DFT results

B2NP in P-6m2, at 1.5 GPa | GFN1-xTB (tight binding) (remark: doubtful: it relaxed to a cell whose proportions differ from the given one's by over 8%) | mean atomic volume 12.3 Å^3/atom
4H-Ge, +1% biaxial strain in the (0001) plane | DFT-PBEsol | mean atomic volume 23.3 Å^3/atom; vs lab value: unstrained Ge (Fd-3m): volume 22.64 Å³/atom (298 K, diffraction)
Mn2FeNi5 in Pmmm, #47 | DFT-PBEsol | mean atomic volume 10.8 Å^3/atom
ordered In0.5Ga0.5AlO3 in Cm, #8, +1.5% biaxial strain in the (010) plane | DFT-PBEsol | mean atomic volume 11.1 Å^3/atom